First-principles data

* Li4SnH4 [I4/m], keeping the Li4VH4 lattice: revPBE density of states within about 0.2 eV of the Fermi level 0.162 states/eV per atom
* Ti2HfMoC4 [C2/m], +2.4% axial strain in the [010] direction: DFT (PBEsol) density of states within about 0.2 eV of the Fermi level 0.320 states/eV per atom, energy relative to the unstrained cell 8.476 meV/atom, uniaxial stress, positive in tension 10.85 GPa
* 1T-TiSe2 [P-3m1]: PBE+D3(BJ) density of states within about 0.2 eV of the Fermi level 0.315 states/eV per atom, mean Fermi velocity 4.186 10⁵ m/s, shear modulus (Hill average) 30.85 GPa, Young's modulus (Hill average) 75.01 GPa, elastic constant C11 117.0 GPa, elastic constant C12 25.55 GPa [experiment: C11 120 GPa, C12 42 GPa (trigonal, single crystal, inelastic neutron scattering)]
* KSnAsCl2 [P-6m2]: r2SCAN meta-GGA density of states within about 0.2 eV of the Fermi level 0.741 states/eV per atom
* Sn [R-3m]: r2SCAN meta-GGA density of states within about 0.2 eV of the Fermi level 0.481 states/eV per atom
* CoPSe3 [R-3]: rev-vdW-DF2 density of states within about 0.2 eV of the Fermi level 0.246 states/eV per atom
* CdIn2SnSb4 [Cm]: DFT (PBE) (remark: doubtful) density of states within about 0.2 eV of the Fermi level 0.043 states/eV per atom
* Rh3Pb2Se2 [R-3m]: PW91 density of states within about 0.2 eV of the Fermi level 0.466 states/eV per atom
* ordered TiSnS3.5Se0.5, free-standing 2D crystal, +1.6% uniaxial strain along the shortest lattice vector: DFT-LDA density of states within about 0.2 eV of the Fermi level 0.155 states/eV per atom, uniaxial stress, positive in tension 1.001 N/m
* LaS [Fm-3m], keeping the LuS lattice: DFT (PBE) density of states within about 0.2 eV of the Fermi level 0.420 states/eV per atom, mean Fermi velocity 8.804 10⁵ m/s, shear modulus (Hill average) 53.66 GPa, Young's modulus (Hill average) 149.2 GPa, elastic constant C11 551.2 GPa, elastic constant C12 62.89 GPa
* Y2Ni3PCl [R3m], -1% axial strain in the [0001] direction: DFT-LDA density of states within about 0.2 eV of the Fermi level 0.518 states/eV per atom
* Cu2NiPb [Fm-3m]: DFT (PBEsol) density of states within about 0.2 eV of the Fermi level 0.462 states/eV per atom, mean Fermi velocity 6.659 10⁵ m/s, elastic constant C11 112.2 GPa, elastic constant C12 131.5 GPa, elastic constant C44 42.41 GPa
* hcp Au [P63/mmc]: DFT (PBE) density of states within about 0.2 eV of the Fermi level 0.312 states/eV per atom, mean Fermi velocity 12.82 10⁵ m/s, shear modulus (Hill average) 23.84 GPa, Young's modulus (Hill average) 67.58 GPa, energy relative to the fcc structure 9.44 meV/atom, Poisson's ratio (Hill average) 0.417 [experiment: Au (Fm-3m): Young's modulus 79 GPa (annealed), Poisson's ratio 0.42; Au (fcc, Fm-3m): shear modulus 28 GPa (polycrystal)]
* Ti2PdCoSi4 [Pm], at a pressure of 3 GPa: DFT (PBE) density of states within about 0.2 eV of the Fermi level 0.504 states/eV per atom
* Fe5Cu3 [I4/mmm]: DFT (PBE) (remark: doubtful) density of states within about 0.2 eV of the Fermi level 0.841 states/eV per atom
* Mg3AsBi [Cmme], at 4 GPa: DFT (PBE) density of states within about 0.2 eV of the Fermi level 0.234 states/eV per atom
* HfTiSi2 [Cmmm]: r2SCAN meta-GGA density of states within about 0.2 eV of the Fermi level 0.499 states/eV per atom, mean Fermi velocity 4.235 10⁵ m/s
* cubic Laves phase ZrZn2: WC density of states within about 0.2 eV of the Fermi level 1.275 states/eV per atom
* CrVS4 [P-6m2], -1.5% biaxial strain in the (0001) plane: LDA (VWN) density of states within about 0.2 eV of the Fermi level 0.483 states/eV per atom, largest spin moment on one atom 0.000 μB
* Cr3Si-type Nb3Sb, -1% axial strain in the [110] direction: DFT (PBE) (remark: doubtful) density of states within about 0.2 eV of the Fermi level 0.489 states/eV per atom
* BAl3Sb4 [Pmm2]: DFT-LDA density of states within about 0.2 eV of the Fermi level 0.330 states/eV per atom
* PdNi [R-3m], +2% biaxial strain in the (0001) plane: WC density of states within about 0.2 eV of the Fermi level 1.568 states/eV per atom, mean Fermi velocity 2.883 10⁵ m/s, spin polarisation near the Fermi level -79.43 %, largest spin moment on one atom 0.826 μB, energy relative to the unstrained cell 12.63 meV/atom, mean in-plane stress, positive in tension 7.362 GPa
* ordered Sn0.4Si0.6 [Imm2], keeping the Ge2Si3 lattice: DFT (PBEsol) density of states within about 0.2 eV of the Fermi level 0.106 states/eV per atom
* AgCu2Sn [P-6m2], +1.6% biaxial strain in the (0001) plane: DFT (PBEsol) density of states within about 0.2 eV of the Fermi level 0.409 states/eV per atom, mean Fermi velocity 9.398 10⁵ m/s, energy relative to the unstrained cell 4.282 meV/atom, mean in-plane stress, positive in tension 2.260 GPa
* CuBe2As2 [P-3m1]: r2SCAN meta-GGA density of states within about 0.2 eV of the Fermi level 0.266 states/eV per atom
* AuGaSSe [Cm]: PBEsol+D3(BJ) (remark: doubtful) density of states within about 0.2 eV of the Fermi level 0.151 states/eV per atom
* LaNi2Si2 [I4/mmm]: SCAN density of states within about 0.2 eV of the Fermi level 0.737 states/eV per atom
* Zr2TiNbC2Si2 [Pmm2], (010) biaxial strain, ε_∥ = +1.6%, ε_⊥ = 0: DFT (PBEsol) density of states within about 0.2 eV of the Fermi level 0.555 states/eV per atom, energy relative to the unstrained cell 7.905 meV/atom, mean in-plane stress, positive in tension 5.146 GPa
* TiAl [P-6m2], at a pressure of 8 GPa: DFT (PBEsol) density of states within about 0.2 eV of the Fermi level 1.166 states/eV per atom, mean Fermi velocity 3.089 10⁵ m/s
* Ga2S2Se [P-3m1], at a pressure of 2 GPa: DFT-LDA density of states within about 0.2 eV of the Fermi level 0.442 states/eV per atom
* MnCoNi6 [P4/mmm]: WC density of states within about 0.2 eV of the Fermi level 1.186 states/eV per atom, spin polarisation near the Fermi level -62.33 %, largest spin moment on one atom 3.296 μB
* B2 ScRu, at a pressure of 2 GPa: TPSS density of states within about 0.2 eV of the Fermi level 0.860 states/eV per atom, mean Fermi velocity 5.418 10⁵ m/s